formula	symmetry	case	expt.	theory	remark	atomic volume [Å^3/atom]
fluorite CaF2	-	-	volume = 13.58 Å³/atom (diffraction)	DFT-PBEsol	-	13.3
MnCoNi6	R-3m	-	-	MACE-MPA-0 (machine-learned potential)	-	11.2
Mg2CdZnO4	P3m1	ordered P3m1 structure with 20% unlike-atom pairs	-	DFT-PBE	-	13.4
HfZrTiS6	P3m1	-	-	DFT-PBE	-	18.4
Sr2CuTl2O6	Cmce	-2.4% axial strain in the [010] direction	-	MACE-MPA-0 (machine-learned potential)	-	15.0
NaBi2	Fd-3m	-	-	SevenNet-0 (machine-learned potential)	-	34.6
RbKCa2F6	Fm-3m	+2% axial strain in the [001] direction	-	WC	-	17.4
MnGa4	Im-3m	under biaxial strain of +1.2% in the (001) plane	-	MACE-MPA-0 (machine-learned potential)	-	18.2
FeCoPtNi5	P4/mmm	-2.4% axial strain in the [110] direction	-	DFT-PBE	-	11.5
CuAu-ordered GaInP2	P-4m2	-	-	DFT-PBEsol	-	22.6
MgLaLuO4	I4mm	at 9 GPa	-	DFT-PBEsol	-	11.8
Sr2NbPbO6	P4/mmm	-	-	MACE-MPA-0 (machine-learned potential)	-	15.4
CuBS2	I-42d	-	-	DFT-PBE	-	14.4
Ga4As3N	P-43m	-	-	GFN1-xTB (tight binding)	-	20.9
Cu2FeH6	Fm-3m	-	-	DFT-PBEsol	-	6.0
Ta3VC4	P21/m	+1% biaxial strain in the (001) plane	-	DFT-PBEsol	-	10.6
Nb2TiWO8	Cm	-0.75% axial strain in the [001] direction	-	DFT-PBEsol	-	12.4
LaFeAl2O6	Fm-3m	-	-	SevenNet-l3i5 (machine-learned potential)	not the ground state	10.4
Al2O3	R3m	-	Al2O3 (R-3c): volume = 8.47 Å³/atom (diffraction)	SCAN	-	9.0
Cu5Co3	P-6m2	8 GPa	-	DFT-PBE	-	12.0
ScGa3O6	R3	+0.75% uniaxial strain along [11-20]	-	MACE-MPA-0 (machine-learned potential)	-	10.5
wurtzite AlN	P63mc	-2.25% uniaxial strain along [11-20]	unstrained AlN (P63mc): volume = 10.43 Å³/atom (diffraction)	DFT-PBEsol	-	10.4
rock salt CaSe	-	-	-	SevenNet-0+D3(BJ) (machine-learned potential)	-	25.3
HfCo2	Fd-3m	-	volume = 13.68 Å³/atom (diffraction)	DFT-PBE	-	13.5